Simulation summary

Q: What does r2SCAN meta-GGA give for CeK2I5Br in Cm, monoclinic?
A: The energy of formation is -1.70 eV per atom.

Task: estimate the PET-OMat-S (machine-learned potential) result for AgLi3H4S4 in P2, monoclinic.
Answer: bulk modulus 23 GPa

Task: estimate the SevenNet-0 (machine-learned potential) result for Ir3Fe in Pm-3m, cubic (remark: not the ground state).
Answer: volume 13.8 Å³ per atom

Task: estimate the vdW-DF-cx result for Ga2AuPdZr2 in P-6m2, hexagonal (1 + 1 superlattice).
Answer: volume 17.4 Å³ per atom

Task: estimate the DFT (PBEsol) result for SrPt3B in P4mm.
Answer: density of states within about 0.4 eV of the Fermi level 0.357 states/eV per atom

Q: What does rMS-RPBEl give for Pd3Sc2Y in P4/mmm, tetragonal?
A: The density of states within about 0.4 eV of the Fermi level is 0.635 states/eV per atom.

Q: What does LAK give for ZrHfN2 in P6_3/mmc, hexagonal?
A: The density of states within about 0.4 eV of the Fermi level is 0.089 states/eV per atom.

Task: estimate the HSE06 hybrid DFT result for GaAlCu2Te4 in Pc, monoclinic (2 + 2 superlattice).
Answer: energy of formation -0.47 eV per atom

Task: estimate the r2SCAN meta-GGA result for CuYMgAsP in P3m1, trigonal (2 + 2 superlattice).
Answer: bulk modulus 81 GPa

Task: estimate the HSE06 hybrid DFT result for YGaGe2 in P4/mmm.
Answer: volume 19.6 Å³ per atom

Experiment gives TaLiO3 (R3c) a formation enthalpy of -1419.2 kJ/mol, or -2.9418 eV/atom (hexagonal, 298 K).
Task: estimate the RPA@r²SCAN result for ferroelectric TaLiO3 in R3c, rhombohedral.
Answer: energy of formation -2.90 eV per atom

Task: estimate the rev-vdW-DF2 result for Ti4TeSSe6 in Pm, monoclinic.
Answer: volume 22.5 Å³ per atom

Q: What does HSEsol give for CoMnSi in P6_3/mmc, hexagonal?
A: The net moment is 1.45 μB per atom.

Task: estimate the PET-MAD-S 1.6 (machine-learned potential) result for TiZrS2 in Pmma, orthorhombic (1 + 1 superlattice).
Answer: shear modulus (Hill average) 83.80 GPa, Young's modulus (Hill average) 205.3 GPa, Poisson's ratio (Hill average) 0.225, longitudinal speed of sound in a polycrystal 6.793 km/s, transverse speed of sound in a polycrystal 4.046 km/s and elastic Debye temperature 524.0 K

When SnSb (alloy, R-3m) is measured, the band gap is 0 eV (metallic, no gap).
Task: estimate the OFR2 result for SnSb in Pmna, orthorhombic (4 + 4 superlattice).
Answer: calculated band gap 0.00 eV

As measured, PbS (Fm-3m) has a bulk modulus of 58.6 GPa (galena, single crystal, 298 K, adiabatic).
Q: What does PET-MAD-S 1.6 (machine-learned potential) give for rock-salt PbS?
A: The bulk modulus is 57 GPa.